Computed values

When ordered Ni₂Ge₀.₂₅Si₀.₇₅ (space group Pm) (-2.4% uniaxial strain along [001]) is calculated with PBE, the distance from Ni to its farthest first-shell neighbor is 2.917 Å and the mean transverse normal strain is 1.054 %.

We ran PBE on In₃AlSb₃As (space group R3m) (remark: doubtful: the gap is so narrow that the bands may be crossed or inverted) and found that its computed bandgap energy is 0.05 eV.

We ran PET-MAD-S 1.6 (machine-learned potential) on YC₂ (space group P6/mmm) and found that its volume per atom is 10.7 Å^3/atom. Measurements on YC2 (I4/mmm) find a volume of 13.95 Å³/atom (diffraction).

When IrNi₃GeSi₃ (space group Pm) is calculated with SevenNet-0 (machine-learned potential), the E_form is -0.50 eV/atom.

We ran r2SCAN on TlNa₂ (space group P6/mmm) (remark: doubtful) and found that its density of states N(E) averaged over approximately E_F ± 0.2 eV is 0.376 states/eV per atom and its mean Fermi velocity ⟨v_F⟩ is 6.597 10⁵ m/s.

We ran HSE06@PBE on GaAlN2 (space group R3m) and found that its computed E_g (direct) is 4.027 eV.

When In₂AlAs₂Sb (space group Imm2) (+2.25% shear strain between [010] and [001]) is calculated with PBE+D3(BJ), the strain energy per atom is 1.539 meV/atom and the shearing stress (τ) is 0.767 GPa.

We ran PBEsol on YSc₂InN₄ (space group Pmm2) (+1.6% biaxial strain in the (001) plane) and found that its computed E_g (direct) is 0.678 eV.

We ran r2SCAN+D3(BJ) on NbMo₃C₂N₂ (space group P3m1) (+3.6% biaxial strain in the (0001) plane) and found that its volume per atom is 10.9 Å^3/atom.

When TaPtS₄ (space group P2/m) is calculated with LDA, the density of states N(E) averaged over approximately E_F ± 0.2 eV is 0.565 states/eV per atom.

When Be (space group P6₃/mmc) (+1.6% biaxial strain in the (0001) plane) is calculated with r2SCAN (remark: without LO-TO splitting), the highest optical phonon frequency at Γ is 702 cm-1.

We ran PET-OMAD-S (machine-learned potential) on YScInN3 (space group P-3m1) (P-3m1 order with 33% unlike pairs) and found that its Voigt–Reuss–Hill shear modulus is 100.3 GPa, its E_Hill is 252.5 GPa, its highest zone-center phonon frequency of the computed cell is 602.1 cm-1 and its energy relative to the P3m1 ordering is 0.149 meV/atom.